{"compound": "NaLaRu2O6", "space_group": "I-42m", "system": "-1.6% (001) biaxial strain", "method": "SevenNet-0 (machine-learned potential)", "energy difference ΔE with respect to the unstrained lattice [meV per atom]": 3.477, "⟨σ∥⟩ (tension positive) [GPa]": -2.943}
{"compound": "ordered AlP0.6Sb0.4", "space_group": "R3m", "method": "MACE-MPA-0 (machine-learned potential)", "ΔHf [eV/atom]": -0.4}
{"compound": "W7Ta", "space_group": "P-4m2", "method": "DFT (PBEsol)", "ΔHf [eV/atom]": 0.1}
{"compound": "Ga2Al2GeO8", "space_group": "Cm", "system": "+1% uniaxial strain parallel to [001]", "method": "DFT (PBEsol)", "energy difference ΔE with respect to the unstrained lattice [meV per atom]": 0.732, "uniaxial stress (+ tensile, − compressive) [GPa]": 2.407}
{"compound": "CoFe3", "space_group": "P4/mmm", "method": "MEAM (force field)", "remark": "without LO-TO splitting", "top zone-centre optical mode [1/cm]": 294}
{"compound": "CsGaOSe", "space_group": "Pmm2", "system": "at 1 GPa", "method": "DFT (PBEsol)", "cell length a [Å]": 3.386, "b-axis length [Å]": 3.984, "lattice constant c [Å]": 7.233, "crystal density [g cm⁻³]": 5.064, "nearest-neighbor distance averaged over all atoms [Å]": 2.275, "d_min(Se–first shell) [Å]": 2.413}
{"compound": "Zn2GeSiN4", "space_group": "P2_1", "system": "-3% (001) biaxial strain", "method": "DFT (PBEsol)", "maximum first-shell Ge–neighbour separation r_max [Å]": 1.844, "strain perpendicular to the (001) plane [%]": 2.439}
{"compound": "In5GaAs6", "space_group": "Cm", "system": "+3.6% (001) biaxial strain", "method": "AM05", "atomic volume [Å3/atom]": 29}
{"compound": "Hf3S5Se", "system": "freestanding sheet, strained +1.5% along both in-plane axes", "method": "DFT (PBEsol)", "remark": "without LO-TO splitting", "top zone-centre optical mode [1/cm]": 310}
{"compound": "SnSSe", "system": "freestanding sheet", "method": "DFT (PBEsol)", "cell length a [Å]": 3.725, "nearest-neighbor distance averaged over all atoms [Å]": 2.626, "z_max − z_min of the atomic positions [Å]": 3.062, "d_min(Sn–first shell) [Å]": 2.596, "maximum first-shell Sn–neighbour separation r_max [Å]": 2.686}
{"compound": "LaScAl2O6", "space_group": "P4/mmm", "system": "in the LaYAl2O6 lattice", "method": "DFT-LDA", "nearest-neighbor distance averaged over all atoms [Å]": 1.979, "average nearest-neighbor distance at the 12-coordinate Sc site [Å]": 2.569}
{"compound": "Sn3SSe5", "space_group": "P3m1", "system": "-4.5% uniaxial strain along [0001]", "method": "PBE+D3(BJ)", "cell length a [Å]": 3.835, "lattice constant c [Å]": 17.09, "crystal density [g cm⁻³]": 5.973, "nearest-neighbor distance averaged over all atoms [Å]": 2.700, "d_min(Se–first shell) [Å]": 2.716, "maximum first-shell Se–neighbour separation r_max [Å]": 2.723}
{"compound": "Cs2TiF6", "space_group": "P-3m1", "method": "GW (G0W0 from PBE)", "calculated Eg (direct) [eV]": 8.834}
{"compound": "ordered ZnS0.6Se0.4", "space_group": "R3m", "system": "+1.5% shear deformation between [11-20] and [1-100]", "method": "DFT (PBEsol)", "conduction-band effective mass [mₑ]": 0.14}
{"compound": "HfTiS4", "space_group": "P-3m1", "system": "+2% biaxial strain in the (0001) plane", "method": "HSE06 hybrid DFT", "calculated band gap [eV]": 1.1}
{"compound": "TaReS2Te2", "space_group": "P-6m2", "method": "PBE+D3(BJ)", "cell length a [Å]": 3.332, "lattice constant c [Å]": 12.46, "crystal density [g cm⁻³]": 9.512, "nearest-neighbor distance averaged over all atoms [Å]": 2.588}
{"compound": "Zn2SSe", "space_group": "P3m1", "method": "LDA+U", "atomic volume [Å3/atom]": 20}
{"compound": "La2SSe2", "system": "sheet", "method": "HSEsol", "calculated Eg (direct) [eV]": 3.174}
{"compound": "ordered In0.5Ga0.5P", "space_group": "Cm", "system": "at 2 gigapascals", "measured": "In0.5Ga0.5P (alloy, F-43m): electron mass = 0.092 m_e (film, optically detected cyclotron resonance)", "method": "DFT (PBEsol)", "conduction-band effective mass [mₑ]": 0.10}
{"compound": "Cs4BiTaCl12", "space_group": "P-3m1", "method": "DFT (PBE)", "ΔHf [eV/atom]": -1.7}
{"compound": "Sn5Ge3Si4", "space_group": "P3m1", "method": "GFN1-xTB (tight binding)", "single-crystal elastic constant C44 [GPa]": 18.74}
{"compound": "W3VGeSi7", "space_group": "Imm2", "method": "r2SCAN meta-GGA", "remark": "doubtful: it includes the strain energy of another functional's geometry", "ΔHf [eV/atom]": -0.3}
{"compound": "W3MoSe4Te4", "space_group": "Pmm2", "system": "+3% (010) biaxial strain", "method": "mBJ", "calculated Eg (direct) [eV]": 0.871}
{"compound": "M-yttrium niobate", "system": "+0.75% uniaxial strain parallel to [001]", "measured": "unstrained YNbO4 (C2/c): volume = 12.36 Å³/atom (diffraction)", "method": "SevenNet-0 (machine-learned potential)", "atomic volume [Å3/atom]": 13}
{"compound": "CaSrZrSnO6", "space_group": "F-43m", "method": "r2SCAN meta-GGA", "ΔHf [eV/atom]": -3.0}
{"compound": "rock-salt hafnium nitride", "measured": "volume = 11.53 Å³/atom (diffraction)", "method": "r2SCAN+rVV10", "atomic volume [Å3/atom]": 11}
{"compound": "La2ZrN2S2", "space_group": "P-6m2", "method": "HSEsol", "calculated band gap [eV]": 1.1}
{"compound": "Au4Ag5Sn3", "space_group": "P3m1", "system": "+1.2% biaxial strain in the (0001) plane", "method": "DFT (PBEsol)", "electronic DOS in a window of about ±0.4 eV centered on the Fermi energy [states/eV per atom]": 0.239, "⟨σ∥⟩ (tension positive) [GPa]": 1.970}
{"compound": "La2O2Te (lanthanum oxytelluride)", "space_group": "I4/mmm", "method": "DFT (PBE)", "minimum optical phonon frequency ω_min at the Γ point (imaginary modes negative) [1/cm]": 66.75, "direction-averaged optical dielectric constant": 6.958, "polarization-averaged long-wavelength refractive index": 2.638, "birefringence (ne − no)": -0.210}
{"compound": "Pb2SnSe3", "space_group": "P-3m1", "measured": "Pb2SnSe3 (alloy, Fm-3m): band gap = 0.1 eV (film, doped, 2 K, infrared Landau-level magneto-spectroscopy)", "method": "RPBE", "calculated Eg (direct) [eV]": 0.391}
{"compound": "cubic spinel germanium nitride", "method": "HSE06 hybrid DFT", "calculated Eg (direct) [eV]": 3.209}
{"compound": "Ga2SbB3N6", "space_group": "R3", "system": "at 3 gigapascals", "method": "rev-vdW-DF2", "atomic volume [Å3/atom]": 12}